First-principles data

formula; space group; method; calculated energy gap [eV]; observed
Zn3CdO4; Pm; HSE06 hybrid DFT; 1.87; Zn3CdO4 (alloy, P63mc): band gap = 2.46 eV (film, near-band-edge luminescence)